First-principles data

AuAsO<sub>2</sub> in P2<sub>1</sub>/m, no. 11, +0.8% biaxial strain in the (001) plane by HSE06 hybrid DFT -> calculated bandgap 2.33 eV
MoPt in Pmma, no. 51 by OFR2 -> mean atomic volume 15.0 A^3/atom
Ba<sub>2</sub>MgBi<sub>2</sub> in Cmc2<sub>1</sub>, no. 36 by AM05 (remark: doubtful: it includes the strain energy of another functional's geometry) -> E<sub>f</sub> -0.81 eV per atom
TaPt2 in Cmcm, +1.5% uniaxial strain along [100], other dimensions held by MACE-MPA-0 (machine-learned potential) -> wavenumber of the lowest-lying optical phonon at the Brillouin zone centre (negative if imaginary) 48.90 1/cm
ordered Hg<sub>0.25</sub>Zn<sub>0.75</sub>Se<sub>0.5</sub>Te<sub>0.5</sub> in R3m, no. 160, -1% uniaxial strain along [1-100] by DFT (PBEsol) -> mean atomic volume 26.5 A^3/atom
Cu<sub>2</sub>ZnGeTe<sub>4</sub> in I-42m, no. 121 by MACE-MPA-0 (machine-learned potential) (remark: without LO-TO splitting) -> highest optical phonon frequency at Γ 199 1/cm
NaSr2InI2Br4 in P1 by r2SCAN meta-GGA -> I–neighbour distance averaged over the 4 closest atoms 3.304 Å
AlTe in R3m, no. 160, at 1.5 GPa by rev-vdW-DF2 -> mean atomic volume 29.8 A^3/atom
Ti<sub>4</sub>AuSnC<sub>2</sub> in P-6m2, no. 187 by r2SCAN meta-GGA -> ρ(300 K) 49.1 μΩ-cm
KGeP in R3m, no. 160 by r2SCAN meta-GGA -> calculated bandgap 1.05 eV
ZnPt<sub>2</sub>Ga in I4/mmm, no. 139 by DFT (PBEsol) -> ρ<sub>0λ</sub> within the basal plane 16.29 10⁻¹⁶ Ω m², c-axis resistivity scaling figure of merit (ρ<sub>0λ</sub>) 6.745 10⁻¹⁶ Ω m²
SiBr<sub>2</sub>Cl in C2/m, no. 12, at 2 GPa by rVV10 -> calculated smallest valence-to-conduction band gap at the same k-point 3.924 eV
Pt<sub>7</sub>Zn in Fm-3m, no. 225 by BEEF-vdW -> E<sub>f</sub> -0.19 eV per atom
ZnSnF<sub>6</sub> in R-3, no. 148, +3% biaxial strain in the (0001) plane by r²SCAN+D3(BJ) -> average electronic part of the relative permittivity 2.206, orientationally averaged refractive index in the long-wavelength limit 1.485, birefringence Δn (n<sub>e</sub> − n<sub>o</sub>) 0.005
NaLi3O2 in P-4m2 by DFT (PBEsol) -> mean atomic volume 9.7 A^3/atom
TiSi in P4/mmm, no. 123, on the lattice of TiAl by DFT (PBEsol) (remark: doubtful) -> average electron speed at the Fermi level 4.378 10⁵ m/s
Cd3SnS3Te in R3m by DFT (PBEsol) (remark: without LO-TO splitting) -> highest optical phonon frequency at Γ 267 1/cm
ordered Cs<sub>0.5</sub>K<sub>0.5</sub>BeBr<sub>3</sub> in Cm, no. 8 by HSE06 hybrid DFT -> Cs–neighbour distance averaged over the 8 closest atoms 3.750 Å, K–neighbour distance averaged over the 8 closest atoms 3.661 Å
PtNiGe2Si2 in R-3m, +2.4% uniaxial strain along [0001], other dimensions held by DFT (PBEsol) -> D(E) averaged from about 0.2 eV below to about 0.2 eV above E<sub>F</sub> 0.351 states/eV per atom, strain energy E<sub>s</sub> 4.515 meV per atom, stress along the uniaxial loading direction (positive for tension) 3.739 GPa
ordered HgSe<sub>0.25</sub>Te<sub>0.75</sub> in I-42m, no. 121, on the lattice of Cd4SeTe3 by r2SCAN meta-GGA -> wavenumber of the lowest-lying optical phonon at the Brillouin zone centre (negative if imaginary) 12.15 1/cm
InAl5Sb6 in C222 by HSE06 hybrid DFT -> E<sub>f</sub> -0.27 eV per atom
TaRuPt<sub>4</sub> in F-43m, no. 216 by r2SCAN meta-GGA -> E<sub>f</sub> -0.04 eV per atom
MnPt<sub>2</sub> in Immm, no. 71 by DFT (PBEsol) (remark: not the ground state) -> mean atomic volume 14.3 A^3/atom
Ti<sub>2</sub>NiAg in Fm-3m, no. 225, on the lattice of Sc2NiAg by OFR2 -> D(E) averaged from about 0.2 eV below to about 0.2 eV above E<sub>F</sub> 1.145 states/eV per atom, average electron speed at the Fermi level 2.495 10⁵ m/s, spin polarization near E<sub>F</sub> 24.06 %, largest atomic spin magnetic moment 0.753 μB
CaGe2Zn2 in I4/mmm by DFT (PBEsol) -> mean atomic volume 18.9 A^3/atom; vs experimental value: volume = 19.23 Å³/atom (diffraction)
K2InH5 in P4/mmm by MS2 -> effective mass of electrons 0.43 mₑ
Ti<sub>4</sub>AuAg in P4/mmm, no. 123 by EAM (force field) (remark: doubtful: it relaxed to a cell whose proportions differ from the given one's by over 8%) -> K<sub>0</sub> 104 GPa
Mo<sub>2</sub>Al in P-3m1, no. 164 by DFT-LDA -> ρ<sub>0λ</sub> within the basal plane 8.893 10⁻¹⁶ Ω m², c-axis resistivity scaling figure of merit (ρ<sub>0λ</sub>) 11.84 10⁻¹⁶ Ω m²
NiSi<sub>2</sub> in Pnnm, no. 58, on the lattice of PtSi2 by HSE06 hybrid DFT -> calculated bandgap 0.00 eV
BaMgGe in Pnma, no. 62 by DFT (PBEsol) -> E<sub>f</sub> -0.54 eV per atom
Nb<sub>2</sub>VFe<sub>3</sub>Ir<sub>3</sub>Ni<sub>3</sub> in P-1, no. 2 by DFT (PBEsol) (remark: doubtful) -> mixing enthalpy with respect to Pmmm VFeIrNi and Pmmm NbFeIrNi 10.30 meV per atom, ν (Hill average) 0.277, longitudinal wave velocity of the polycrystalline aggregate 5.844 km/s, polycrystalline transverse sound velocity 3.247 km/s, Debye temperature from elastic constants 462.0 K
BaMg<sub>2</sub>Zn<sub>2</sub> in Cmmm, no. 65 by DFT (PBEsol) -> wavenumber of the lowest-lying optical phonon at the Brillouin zone centre (negative if imaginary) 56.49 1/cm